First-principles data

According to DFT-PBE, Mn6IrFeN2 (Fm-3m) (-1.2% biaxial strain in the (001) plane) (remark: doubtful) has a net magnetization of 0.47 μ_B/atom.
Experimentally, unstrained FePt (P4/mmm) has a net moment of 1.7 μB/atom. According to SCAN, fct iron platinum ((001) biaxial strain, ε = +1.5%) has a net magnetization of 1.79 μ_B/atom.
At the DFT-r2SCAN level, Re2CoGa (Fm-3m) shows a net magnetization of 0.39 μ_B/atom.
At the DFT-PBEsol level, MnCo6Pt (P4/mmm) (ε_[110] = -1%, uniaxial) (remark: doubtful) shows a net magnetization of 0.66 μ_B/atom.